| Compound | Symmetry | Theory | Remark | Volume per atom [Å3/atom] | lab value |
|---|---|---|---|---|---|
| Zr₂SiAsTe₂ | P4̄m2 | r2SCAN+D3(BJ) | - | 23.0 | - |
| Fe | P6/mmm | SevenNet-l3i5 (machine-learned potential) | - | 11.6 | Fe (Im-3m): volume 11.78 Å³/atom (diffraction) |
| Ta₂Si₃C₅ | Cm | PBEsol | - | 11.8 | - |
| MnNi₄Si₅Ge | Cm | PBEsol | - | 13.3 | - |
| V | Im-3m | r²SCAN | - | 13.3 | volume 13.89 Å³/atom (diffraction) |
| BiMnO₃ | Pnma | PET-OMat-S (machine-learned potential) | doubtful: it relaxed to a cell whose proportions differ from the given one's by over 8% | 12.7 | - |
| MgZn3Si4N8 | C2 | HSE06 | - | 10.3 | - |
| Cs₂Rb₂AgAu₃S₂Se₂ | P1 | HSE06 | doubtful: the cells may differ in a second way, such as a distortion that only some of them made, so their differences needn't come from the stated change | 39.1 | - |
| Fe12Co3Ni | Pm-3m | EAM (force field) | - | 11.6 | - |
| NbWCo₆ | Pmm2 | r²SCAN | doubtful | 11.9 | - |
| CuHg₂GaTe₂S₂ | C2 | r²SCAN | - | 26.4 | - |
| Sr₃Mg₂Au₃Sn | Amm2 | r²SCAN | - | 26.4 | - |